Computed values

Experiment gives RbBe2BO3F2 (R32) at ambient pressure a volume of 12.53 Å³/atom (293 K, diffraction). r2SCAN meta-GGA gives RbBe2BO3F2 (R32) (at 5 GPa) an average volume per atom of 11 A^3/atom.

GW (G0W0 from PBEsol) gives trigonal Mg<sub>2</sub>ZnO<sub>3</sub> (P-3m1, trigonal) (under biaxial strain of +2% in the (0001) plane) a calculated E<sub>g</sub> (direct) of 5.078 eV.

DFT (PBEsol) gives rhombohedral ordered RuGe<sub>0.25</sub>Si<sub>0.75</sub> (R3, rhombohedral) (+3% uniaxial strain parallel to [0001]) a total energy per atom referenced to zero strain of 11.59 meV atom⁻¹ and a uniaxial tensile stress (negative in compression) of 9.311 GPa.

PET-OMAD-S (machine-learned potential) predicts that SrHfO3 (P4/mbm) (-4.5% biaxial strain in the (110) plane, other dimensions held) (remark: without LO-TO splitting) has a highest optical phonon frequency at Γ of 876 cm⁻¹.

DFT (PBE) predicts that tetragonal Ag<sub>2</sub>GaVTe<sub>4</sub> (I-4, tetragonal) has a calculated E<sub>g</sub> of 0.3 eV.

LAK gives monoclinic CoNi<sub>2</sub>Al<sub>3</sub> (P2<sub>1</sub>/m, monoclinic) (remark: doubtful: it includes the strain energy of another functional's geometry) an E<sub>f</sub> of -0.5 eV/atom.

DFT (PBE) predicts that InCuH2O2 (P-4m2) (at 6 GPa) (remark: doubtful) has a DOS within ~0.2 eV of E<sub>F</sub> of 0.095 states/eV per atom.

HSE06@PBE gives tetragonal Na<sub>2</sub>TaNbO<sub>6</sub> (P4/m, tetragonal) a calculated E<sub>g</sub> of 3.8 eV.

Measurements on unstrained Te (trigonal, P3121) find a highest zone-centre phonon of 140 cm⁻¹ (300 K, Raman scattering). PET-OMAD-S+D3(BJ) (machine-learned potential) gives Te-I ((0001)-plane biaxial strain: +3.6%, cell clamped out of plane) (remark: without LO-TO splitting) a highest optical phonon frequency at Γ of 100 cm⁻¹.

SCAN predicts that rhombohedral AlMoC<sub>2</sub> (R-3m, rhombohedral) (at 9 GPa) has a DOS within ~0.2 eV of E<sub>F</sub> of 0.357 states/eV per atom and a mean Fermi velocity ⟨v<sub>F</sub>⟩ of 5.056 10⁵ m/s.

DFT-LDA predicts that WC-type NbN (P-6m2, hexagonal) (-1% uniaxial strain parallel to [0001]) (remark: without LO-TO splitting) has a highest optical phonon frequency at Γ of 576 cm⁻¹.

PET-MAD-S 1.6+D3(BJ) (machine-learned potential) gives rhombohedral ordered In<sub>0.5</sub>Ga<sub>1.5</sub>O<sub>3</sub> (R3, rhombohedral) (-2.25% uniaxial strain parallel to [0001]) a total energy per atom referenced to zero strain of 4.288 meV atom⁻¹ and a uniaxial tensile stress (negative in compression) of -5.934 GPa.

r2SCAN meta-GGA predicts that monoclinic Ta<sub>2</sub>I (C2/m, monoclinic) has a DOS within ~0.2 eV of E<sub>F</sub> of 0.802 states/eV per atom and a mean Fermi velocity ⟨v<sub>F</sub>⟩ of 3.927 10⁵ m/s.

DFT (PBEsol) predicts that Ge3SiO8 (Immm) has an average volume per atom of 9 A^3/atom.

SevenNet-0 (machine-learned potential) predicts that monoclinic Ag<sub>4</sub>PdNiSn<sub>2</sub> (Pm, monoclinic) has an incompressibility of 95 GPa.

DFT (PBE) gives rhombohedral ZrRuN<sub>2</sub> (R-3m, rhombohedral) (remark: without LO-TO splitting) a highest optical phonon frequency at Γ of 571 cm⁻¹.

DFT (PBE) gives antifluorite Li<sub>2</sub>Te (uniaxially strained by +2.25% along [001], zero transverse strain) a total energy per atom referenced to zero strain of 1.503 meV atom⁻¹ and a uniaxial tensile stress (negative in compression) of 1.026 GPa.

DFT (PBE) predicts that hexagonal TiSiC<sub>2</sub> (P6<sub>3</sub>mc, hexagonal) (at 8 GPa) (remark: without LO-TO splitting) has a highest optical phonon frequency at Γ of 816 cm⁻¹.

DFT (PBEsol) gives tetragonal ordered W<sub>0.5</sub>Mo<sub>0.5</sub>O<sub>3</sub> (P4/nmm, tetragonal) (under biaxial strain of +3% in the (001) plane) a total energy per atom referenced to zero strain of 33.04 meV atom⁻¹ and an average in-plane normal stress (+ tensile, − compressive) of 12.76 GPa.

r2SCAN meta-GGA gives rhombohedral KLiTa<sub>2</sub>O<sub>6</sub> (R3, rhombohedral) an electron band mass of 0.77 mₑ.

PW91 predicts that trigonal ordered Sc<sub>0.5</sub>Ga<sub>0.5</sub>N (P3m1, trigonal) (remark: doubtful: it includes the strain energy of another functional's geometry) has an E<sub>f</sub> of -1.0 eV/atom.

r2SCAN+rVV10 gives tetragonal Ca<sub>4</sub>Al<sub>2</sub>TaNbO<sub>12</sub> (I4/mmm, tetragonal) a calculated E<sub>g</sub> of 1.7 eV.

GFN1-xTB (tight binding) gives trigonal ordered Ge<sub>0.75</sub>Si<sub>0.25</sub> (P-3m1, trigonal) (under biaxial strain of +1% in the (11-20) plane) a lowest zone-centre optic mode frequency (negative when imaginary) of 44.05 cm⁻¹.

r2SCAN meta-GGA gives K2ZrWO6 (P4/mmm) (at 6 GPa) a lattice constant a of 3.994 Å, a c of 8.076 Å, a density ρ of 5.789 g/cm³, a mean nearest-neighbor separation of 2.112 Å, a distance from potassium to the closest atom in its first coordination shell of 2.789 Å and a longest K bond length in the first coordination shell of 2.892 Å.